RbBiS2 (R-3m) by HSE06 hybrid DFT -> calculated least direct gap 2.44 eV, calculated band gap with spin-orbit coupling 1.47 eV [observed: band gap = 1.36 eV (300 K, thermal gap)]
BeB2O4 (I-42d) by DD-r2SCANH -> excess of the least direct gap over the band gap by DD-r2SCANH 0.25 eV
InSiTe3 (R-3, rhombohedral) by HSE06 hybrid DFT -> calculated least direct gap 1.36 eV
Sr2BeSi2O7 (P-42_1m, tetragonal) by r2SCAN meta-GGA -> formation energy -3.22 eV per atom
Ge7Si5 (P31m, trigonal) by HSE06 hybrid DFT -> formation energy 0.03 eV per atom
LiTaCoGa (F-43m), carriers: electrons by full matrix elements in PBEsol, on HSE06's bands -> electron mobility from full matrix elements 22 cm²/(V s)
YZrN2 (R-3m, rhombohedral) by r2SCAN meta-GGA -> net magnetic moment 0.00 μB per atom
Ca2AgN (P-1, triclinic) by DFT (PBEsol) -> resistivity at 300 K 32.0 μΩ cm
manganese distannide (I4/mcm, tetragonal) by r2SCAN meta-GGA -> density 7.68 g/cm³, energy above competing phases 49 meV/atom, cohesive energy 3.23 eV/atom, states at Fermi level 0.36 per eV per atom
thallium phosphide (P2_12_12_1, orthorhombic), (001) facet by r2SCAN meta-GGA -> surface energy 0.11 J/m²
SrMoO4 (P21/c) by r2SCAN+U -> density 4.39 g/cm³, energy above competing phases 62 meV/atom [observed: SrMoO4 (I41/a): density = 4.662 g/cm³ (298 K)]
Rb2WO2F4 (Ama2, orthorhombic) by r2SCAN meta-GGA -> volume 16.8 Å³ per atom
Zr2TiCl6 (P6_3/m, hexagonal), temperature: 300, grain: 20, mass of: Ti, mass: 91.2 by Boltzmann equation in r2SCAN+U+rVV10, with Ti's mass set to 91.2 -> mean width of the phonons, as a share of their frequency, at 300 K by the Boltzmann equation in r2SCAN+U, with one element's mass changed 0.64 %, share of the lattice thermal conductivity that is tunnelling between modes at 300 K by the Boltzmann equation in r2SCAN+U, with one element's mass changed 1.73 %, share of the heat-carrying phonons' scattering that is by four-phonon collisions at 300 K by the Boltzmann equation in r2SCAN+U, with one element's mass changed 4.2 %, free path beyond which half of the heat is carried at 300 K by the Boltzmann equation in r2SCAN+U, with one element's mass changed 48.5 nm
Li2MgAl (F-43m, cubic) by r2SCAN meta-GGA -> phonon-limited resistivity at 300 K along the best direction in r2SCAN 7.77 μΩ cm, ratio of the highest to the lowest resistivity by direction in r2SCAN 1.00, phonon-limited resistivity at 77 K by Ziman's formula in r2SCAN 0.86 μΩ cm, rise of the phonon-limited resistivity with temperature at 300 K in r2SCAN 0.394 % per K, Drude lifetime of the electrons at 300 K in r2SCAN 15.8 fs, plasma energy in r2SCAN 6.31 eV
Sr2LaGe3O9 (P-3m1) by r2SCAN+rVV10 -> formation energy -2.56 eV per atom
WB6O12 (R-3, rhombohedral) by r2SCAN, from the elastic constants -> longitudinal sound speed of a polycrystal 4.80 km/s, shear sound speed of a polycrystal 2.71 km/s, Debye temperature from the elastic constants 390 K